First-principles data

PBEsol run on A-type neodymia, +1.5% biaxial strain in the (0001) plane finished: largest atomic spin magnetic moment = 2.831 μB, strain-induced change in total energy = 5.201 meV per atom, average in-plane stress (σxx + σyy)/2 (tensile > 0) = 4.446 GPa; vs experiment: Nd2O3 (P-3m1): ordered moment 1.87 μB (for Nd, give or take 0.1, at 0.28 K, by neutron diffraction, on a polycrystal)
PBEsol run on trigonal CdMnSe2 (P3m1, trigonal), on the lattice of CdZnSe2 finished: largest atomic spin magnetic moment = 4.131 μB